Computed values

Compound & Symmetry & Case & Functional & Remark & Result & expt. \\
\hline
PtSb2 & P31m, trigonal & keeping the PtBi2 lattice & r2SCAN+rVV10 & - & density of states within about 0.4 eV of the Fermi level 0.414 states/eV per atom & - \\
WP & F-43m & - & DFT-PBEsol & - & volume 19 Å³ per atom & WP (Pnma): volume 14.39 Å³/atom (diffraction) \\
ScInO3 & R32, rhombohedral & - & DFT-PBE & - & mean electron effective mass 0.36 electron masses & - \\
ZrSnTe4 & P3m1 & -0.8% biaxial strain in the (0001) plane & PBE+D3(BJ) & - & density of states within about 0.2 eV of the Fermi level 0.430 states/eV per atom; energy relative to the unstrained cell 0.989 meV/atom; mean in-plane stress, positive in tension -0.619 GPa & - \\
FePtNi & P3m1, trigonal & biaxially strained by +1% in the (0001) plane & SevenNet-l3i5 (machine-learned potential) & - & volume 13 Å³ per atom & - \\
Mg5SSe2Te2 & Imm2 & - & DFT (r2SCAN) & - & volume 28 Å³ per atom & - \\
Zr2Pd5Zn5 & Cm, monoclinic & - & DFT-PBE & - & formation energy -0.4 eV per atom & - \\
NaLiCo2O4 & P2/m, monoclinic & - & MACE-MPA-0 (machine-learned potential) & - & lowest optical phonon at the zone centre (negative if imaginary) 140.9 cm⁻¹ & - \\
Ge7C & P3m1, trigonal & - & SCAN & doubtful: it includes the strain energy of another functional's geometry & formation energy 0.3 eV per atom & - \\
Sc3C2Br & P-3m1, trigonal & - & TASK & - & theoretical band gap 1.2 eV & - \\
Au2PdIn3Sn6 & Cm, monoclinic & - & MACE-MPA-0 (machine-learned potential) & - & volume 26 Å³ per atom & - \\
TaNbO5 & Cmcm & at 8 GPa & SevenNet-0 (machine-learned potential) & - & volume 16 Å³ per atom & - \\
NbW3S7Se & Pm, monoclinic & +1% [100] uniaxial strain & DFT-PBEsol & - & density of states within about 0.4 eV of the Fermi level 0.230 states/eV per atom & - \\
hexagonal diamond Si & - & biaxially strained by -1.5% in the (0001) plane & MACE-MPA-0 (machine-learned potential) & - & energy relative to the unstrained cell 6.108 meV/atom; mean in-plane stress, positive in tension -3.244 GPa & - \\
MgReS4 & P2/m, monoclinic & - & DFT-PBEsol & - & volume 17 Å³ per atom & - \\
HfZr2N3 & P-3m1, trigonal & +2.4% [11-20] uniaxial strain & DFT (r2SCAN) & - & volume 12 Å³ per atom & - \\
BiLiOS & P4/nmm & - & vdW-DF-cx & - & theoretical band gap 1.4 eV & - \\
GaAl2N3 & Cm, monoclinic & Cm chemical order, 44% hetero-pairs & DFT-PBE & - & energy relative to the Cm order with 50% unlike pairs 0.839 meV/atom & - \\
ordered Ge0.5Si0.5O2 & Cc, monoclinic & - & DFT-PBE & - & volume 16 Å³ per atom & - \\
sphalerite (ZnS) & - & - & MACE-MPA-0+D3(BJ) (machine-learned potential) & - & volume 19 Å³ per atom & volume 19.78 Å³/atom (diffraction) \\
ordered Sc0.8Ga0.2N & R3m, rhombohedral & - & PET-MAD-S 1.6+D3(BJ) (machine-learned potential) & - & bulk modulus 147 GPa & - \\
KBiHf2O6 & Fm-3m, cubic & - & DFT-PBE & doubtful & mean electron effective mass 0.26 electron masses & - \\
WNbAlC & P-3m1, trigonal & - & DFT (LDA) & - & formation energy -0.3 eV per atom & - \\
SrCaRu2O6 & Amm2, orthorhombic & +1.6% [001] uniaxial strain & AM05 & doubtful & net magnetic moment 0.0 μB per atom & - \\
BaSb2O6 & P-31m, trigonal & - & MACE-MPA-0 (machine-learned potential) & - & volume 16 Å³ per atom & volume 15.59 Å³/atom (294 K, diffraction) \\
Ni2SeS & P-6m2 & +3% uniaxial strain along [1-100] & DFT-PBE & - & lattice constant a 3.634 Å; lattice constant c 5.213 Å; density 6.521 g/cm³; mean distance to the nearest neighbour 2.406 Å; shortest distance from S to its first shell of neighbours 2.387 Å; longest distance from S to its first shell of neighbours 2.495 Å & - \\
In3GaSe3S & P3m1, trigonal & biaxially strained by +1.6% in the (0001) plane & HSE06@PBE & - & theoretical smallest direct gap 0.690 eV & - \\
PbSnSTe & R3m, rhombohedral & biaxially strained by +2.4% in the (0001) plane & DFT-PBE & - & volume 31 Å³ per atom & - \\
Mn3SnN & P-4m2, tetragonal & - & DFT-PBE & - & density 8.089 g/cm³; mean distance to the nearest neighbour 2.122 Å; lattice constant a 3.962 Å; lattice constant c 3.892 Å; mean distance from the Sn site to its 12 nearest neighbours 2.785 Å & - \\
ZrNb3O8 & C222 & - & DFT-PBEsol & - & formation energy -2.8 eV per atom & - \\
AlNbC2 & P-6, hexagonal & - & DFT (r2SCAN) & - & density 5.139 g/cm³; mean distance to the nearest neighbour 2.075 Å; lattice constant a 5.232 Å; lattice constant c 5.883 Å; mean distance from the Al site to its first shell of neighbours 2.146 Å & - \\
PtCuAl2 & P2/m & - & MACE-MPA-0 (machine-learned potential) & without LO-TO splitting & highest zone-center phonon frequency 307 cm⁻¹ & - \\